Simulation summary

When O3Sc2 (Ia-3) is measured, the volume is 11.89 Å³/atom (296 K, diffraction). We ran r2SCAN+U on orthorhombic O3Sc2 (space group Immm, orthorhombic) (spin polarisation off) and found that its volume per atom is 13 Å³ per atom.
When MnF4 (space group I41/a) is calculated with HSE06, the magnetic moment per atom is 0.0 μB per atom.
We ran r2SCAN+U on monoclinic AlLi3Mo2O6 (space group C2/m, monoclinic) and found that its volume per atom is 9 Å³ per atom.
When CsTaS3 (space group P63mc) is calculated with r2SCAN+rVV10, the ΔH_f is -1.4 eV atom⁻¹.
We ran r²SCAN on rhombohedral CaHgO2 (space group R-3m, rhombohedral) and found that its ΔH_f is -1.9 eV atom⁻¹.
We ran HSE06 on UOF4 (space group R3m) and found that its calculated lowest direct bandgap is 4.78 eV.
When tetragonal Au2BrI (space group I4_1md, tetragonal) is calculated with r2SCAN+rVV10, the magnetic moment per atom is 0.0 μB per atom.
We ran r2SCAN+D4 on SbAsO4 (space group C2/c) and found that its ΔH_f is -1.3 eV atom⁻¹.
We ran r2SCAN+U+rVV10 on rhombohedral F18Mn7 (space group R-3, rhombohedral) and found that its ρ_calc is 3.75 g/cm^3 and its decomposition energy ΔE_d (compound minus competing phases) is 31 meV/atom.
We ran r2SCAN+U on SrLaNiFeO6 (space group R3) and found that its ΔH_f is -2.4 eV atom⁻¹.
When TlPbF3 (space group R3c) is calculated with r2SCAN+rVV10, the volume per atom is 19 Å³ per atom.
When orthorhombic F4FeK (space group Pnma, orthorhombic) is calculated with r2SCAN+U+rVV10, the ρ_calc is 3.22 g/cm^3 and the decomposition energy ΔE_d (compound minus competing phases) is -8 meV/atom.
We ran HSE06 on Li6CS (space group P4/mmm) and found that its calculated lowest direct bandgap is 2.26 eV.
We ran r2SCAN+U+rVV10 on rhombohedral Cl3RbTi (space group R-3c, rhombohedral) and found that its maximal altermagnetic spin-splitting energy is 0.02 eV and its energy gain of the most stable altermagnetic configuration over the lowest non-altermagnetic one is 3.6 meV per magnetic atom.
We ran r2SCAN+D4 on cubic O3W (space group I23, cubic) and found that its magnetic moment per atom is 0.0 μB per atom.
When orthorhombic Cu2LiRbS3 (space group Ama2, orthorhombic) is calculated with r²SCAN, the ρ_calc is 3.75 g/cm^3, the cohesive energy per atom is 3.50 eV atom⁻¹ and the DOS at the Fermi level is 0.518 per eV per atom.
We ran r²SCAN on rhombohedral Ca6MoO12W (space group R-3, rhombohedral) and found that its ΔH_f is -3.0 eV atom⁻¹.
We ran r2SCAN+U+rVV10 on cubic I6MnTl4 (space group Im-3m, cubic) and found that its maximum magnetic moment on an individual atom is 4.64 Bohr magnetons, its magnetisation μ_0M is 0.00 T and its FM stabilisation energy against the most favourable competing order is -1 meV per magnetic atom.
We ran r2SCAN+U on monoclinic Br4CrLa2O2 (space group P2_1/m, monoclinic) and found that its ΔH_f is -2.5 eV atom⁻¹.
We ran r²SCAN on orthorhombic Li2Mn2O12S3 (space group Fmm2, orthorhombic) (element: Li) and found that its mean binding energy of lithium in the compound is 4.30 eV atom⁻¹, its average open-circuit voltage (OCV) for full lithium removal is 4.30 V, its volume expansion on Li insertion, relative to the empty host is 0.9 % and its average voltage for full Li extraction is 4.30 V.
We ran r2SCAN+U on NiMnGeO4 (space group Imma) and found that its maximum magnetic moment on an individual atom is 4.19 Bohr magnetons, its magnetisation μ_0M is 0.00 T and its FM stabilisation energy against the most favourable competing order is -17 meV per magnetic atom.
When Cr3VCl2F6 (space group C2/m) is calculated with r2SCAN+rVV10, the ρ_calc is 3.43 g/cm^3, the decomposition energy ΔE_d (compound minus competing phases) is 185 meV/atom and the cohesive energy per atom is 4.36 eV atom⁻¹.
When tetragonal GeP4Sr2 (space group P-4c2, tetragonal) is calculated with r²SCAN, the ΔH_f is -0.6 eV atom⁻¹.
We ran DD-r2SCANH with spin-orbit coupling on orthorhombic Br3RbSr (space group Pnma, orthorhombic) and found that its lowest direct band-to-band transition energy minus band gap in DD-r2SCANH is 0.00 eV.
We ran r²SCAN on hexagonal Ge2Pd3Sr (space group P6/mmm, hexagonal) and found that its ρ_calc is 8.11 g/cm^3, its cohesive energy per atom is 4.30 eV atom⁻¹ and its DOS at the Fermi level is 0.46 per eV per atom.
We ran r²SCAN on cubic CoSbV (space group F-43m, cubic) and found that its ρ_calc is 7.84 g/cm^3, its decomposition energy ΔE_d (compound minus competing phases) is 53 meV/atom, its cohesive energy per atom is 4.16 eV atom⁻¹ and its DOS at the Fermi level is 0.96 per eV per atom.
When cubic BV3 (space group Pm-3n, cubic) is calculated with r²SCAN, the ρ_calc is 6.08 g/cm^3, the decomposition energy ΔE_d (compound minus competing phases) is 361 meV/atom, the cohesive energy per atom is 5.19 eV atom⁻¹ and the DOS at the Fermi level is 1.15 per eV per atom.
We ran GGA-PBEsol on rhombohedral Ag9Al8Ba2 (space group R-3m, rhombohedral) and found that its ΔH_f is -0.2 eV atom⁻¹.
We ran r²SCAN on rhombohedral BBeN2U4 (space group R3m, rhombohedral) and found that its volume per atom is 15 Å³ per atom.
We ran r²SCAN on hexagonal AsBHf6Sn (space group P-6, hexagonal) and found that its ΔH_f is -0.6 eV atom⁻¹.
When monoclinic O6Sr2WZn is calculated with r2SCANh, the magnetic moment per atom is 0.0 μB per atom.
Experimentally, CrK2O4 (Pnma) has a formation enthalpy of -1403.7 kJ/mol (298 K). When cubic CrK2O4 (space group Fd-3m, cubic) is calculated with r2SCAN+U, the ΔH_f is -2.0 eV atom⁻¹.